K2PdSe10 in #55 by AM05 => cell volume per atom 30.4 Å3/atom
CeB6 in #221 by r2SCAN (remark: in its own antiferromagnetic order) => net magnetic moment μ 0.00 μB/atom
Ce6Si4S17 in #2 by revPBE+D3 => formation enthalpy -1.50 eV atom⁻¹
mullite-type BiMn2O5 by RPBE => bulk modulus K 110 GPa; vs experiment: bulk modulus 138 GPa (synchrotron powder XRD in diamond anvil cell)